Simulation summary

| Crystal | Symmetry | System | Functional | Result | experiment |
|---|---|---|---|---|---|
| (015)-oriented Ba₄SbCl₅ surface | Immm | - | r2SCAN | γ_surf 0.27 J/m2 | - |
| AlSiO3 | P-31m | - | r2SCAN+rVV10 | shear modulus G 97 GPa; Young's modulus 243 GPa | - |
| cerium chromium fluoride CeCrF₆ | Fm3̄m | - | r2SCAN+U | calculated lowest direct bandgap 1.07 eV | - |
| Sr₃Pd₂Bi₃ intermetallic | Cmcm | - | r2SCAN | calculated E_gap 0.00 eV | - |
| anti-NiAs-type niobium nitride | - | point defect Feᵢ | r2SCAN | binding energy of an extra iron atom to the host lattice -7.35 eV; excess volume of the cell with one added Fe atom over the pristine cell 16.4 Å3; net cell magnetic moment change ΔM for one added Fe atom 0.00 Bohr magnetons | - |
| palladium aluminum silicide Pd₅Al₂Si | Pbam | - | r2SCAN | volume per atom 14.2 A^3/atom | - |
| CeHfNi₂ intermetallic | Amm2 | (113) face, non-spin-polarized | r2SCAN | γ_surf 1.57 J/m2 | - |
| corundum-type Mg₄Nb₂O₉ | - | neutral point defect V_O, μ_O at the O-rich limit | r2SCAN | energy of formation 6.11 eV | - |
| zinc titanium niobium oxide ZnTiNb₂O₈ | P2 | - | r2SCAN+rVV10 | calculated density 5.41 g/cm3; signed distance to the hull of all other phases (positive above) 13 meV per atom; energy of cohesion 6.41 eV per atom | - |
| CoGa₄Al intermetallic | I4/mcm | (110) face, non-spin-polarized | r2SCAN | γ_surf 0.96 J/m2 | - |
| lithium zinc aluminum selenide LiZn₂AlSe₄ | I4̄2m | - | G0W0 with spin-orbit coupling | calculated E_gap 3.55 eV | - |
| (221)-oriented L12 triiron aluminide surface | - | - | r2SCAN | γ_surf 2.41 J/m2 | - |
| silver mercury sulfide AgHgS | C2/m | - | r2SCAN | volume per atom 24.2 A^3/atom | - |
| Pd5B2 | C2/c | (100) surface | RPBE | DFT-RPBE adsorption energy E_ads of H 0.06 eV | - |
| copper cadmium gallium sulfide CuCdGaS₃ | I4̄2d | - | r2SCAN | calculated density 4.58 g/cm3; signed distance to the hull of all other phases (positive above) 24 meV per atom; energy of cohesion 3.50 eV per atom | - |
| Hf2NbC3 | Pnma | - | r2SCAN | shear modulus G 209 GPa; Young's modulus 497 GPa | - |
| α-titanium nitride bromide | - | - | HSE06 | calculated lowest direct bandgap 1.60 eV; calculated E_gap with SO coupling 1.60 eV | - |
| Sc15In16AsO48 | R3 | - | r2SCANh | volume per atom 12.2 A^3/atom | - |
| Gd₂OsAg intermetallic | P4/mmm | - | r2SCAN | calculated E_gap 0.00 eV | - |
| Al₄SiC₄ | P6₃mc | - | evGW0 from r2SCAN | minimum direct band gap (evGW0) 3.00 eV | smallest direct gap = 3.2 eV (hexagonal wurtzite-type Al4SiC4, phase modulated spectroscopic ellipsometry) |
| Bi₂SiO₅ (bismuth metasilicate) | Cmc2₁ | point defect Ca_Bi | the study of a defect (r2SCAN, against HSE06's band edges) | defect formation energy E_f (EF at midgap, most favorable chemical potentials) 0.37 eV | - |
| Cu₂Ga₂TeSe₃ | C2 | - | r2SCAN | E_form -0.50 eV per atom | - |
| Mg3MoO6 | R3 | - | r2SCAN+U | calculated density 4.20 g/cm3; signed distance to the hull of all other phases (positive above) 40 meV per atom | - |
| beta-magnesium silicide | - | point defect Coᵢ | the study of a defect (r2SCAN, against HSE06's band edges) | defect formation energy E_f (EF at midgap, most favorable chemical potentials) 1.36 eV; interstitial E_f at EF = Eg/2 (elemental chemical potential) 1.01 eV | - |
| TaCo₃ intermetallic | R3̄m | (0001) face | r2SCAN | γ_surf 2.51 J/m2 | - |
| Si2BP | I-42d | - | DD-RSH-CAM | calculated band gap energy Eg from DD-RSH-CAM 0.90 eV | - |
| Cd₂Sn₂As₃P | C2 | - | HSEsol | calculated lowest direct bandgap 0.50 eV; calculated density 5.57 g/cm3; signed distance to the hull of all other phases (positive above) 2 meV per atom | - |
| SrAl2O4 | P21/c | - | r2SCAN | low-frequency dielectric constant 9.0 | - |
| uranium tantalum carbide UTaC₂ | R3̄m | (101̄4) face | r2SCAN | γ_surf 1.85 J/m2 | - |
| Th₅SiSe₅ | C2/m | - | r2SCAN | volume per atom 28.6 A^3/atom | - |
| (110)-oriented Ag₂CdSiSe₂S₂ surface | Pc | - | r2SCAN | γ_surf 0.25 J/m2 | - |
| Cd₄Te₃S | Pmm2 | - | HSE06 with spin-orbit coupling where it matters, at 300 K | hole density-of-states effective mass (HSE06) 0.44 m0 | - |